At the r2SCAN meta-GGA level, Li3Ca4RhN4 (space group Cmmm) shows a volume per atom of 15.6 Å³/atom.
According to r2SCAN meta-GGA, CuScS2 (space group P3m1) has a volume per atom of 18.1 Å³/atom. As measured, it has a volume of 18.40 Å³/atom (diffraction).